Formula	Space group	Case	Functional	Remark	Result	observed
MoMnB2 (molybdenum manganese boride)	#109	-	PBEsol	doubtful: it includes the strain energy of another functional's geometry	enthalpy of formation -0.54 eV/atom	-
VCr3Si4	R3	-	PET-OMat-S (machine-learned potential)	-	compression modulus 178 GPa	-
Li4ZnCd3As4	P-43m	at 4 GPa	WC	-	calculated bandgap energy 0.31 eV	-
Ge2 S1 Se1	#11	-	rev-vdW-DF2	-	shortest Se–X distance (X in the first shell) 2.581 Å; largest Se–ligand distance in the first coordination shell 2.597 Å	-
Mo2 S3 Te1	-	two-dimensional structure	HSE06	-	calculated bandgap energy 1.92 eV	-
BaPbZr2O6 (barium lead zirconium oxide)	#99	-	MS2	-	cell volume per atom 14.6 Å3/atom	-
intermetallic CoAg2Cu	#40	+1% uniaxial strain along [010]	PBEsol	-	cell volume per atom 14.0 Å3/atom	-
TiWO4 (titanium tungsten oxide)	#119	-2.25% biaxial strain in the (001) plane, other dimensions held	r2SCAN+rVV10	-	D(E) averaged from about 0.2 eV below to about 0.2 eV above E_F 0.242 states/eV per atom	-
Cl1 La1 Te1	#129	-3.6% uniaxial strain along [110]	PBEsol	-	lowest q = 0 optical phonon frequency ν_opt (minus sign if imaginary) 60.78 1/cm	-
Mo2Nb2CN3	I4/mmm	at 10 GPa	PBEsol	-	D(E) averaged from about 0.2 eV below to about 0.2 eV above E_F 0.532 states/eV per atom	-
Fe3Si	Fm-3m	-	PBEsol	-	Fermi-surface average of v_F 2.210 10⁵ m/s; maximum local spin moment 2.447 μ_B	ordered moment = 1.2 μB (for Fe)
In4 P1 Sb3	#215	-	PBEsol	-	enthalpy of formation -0.08 eV/atom	-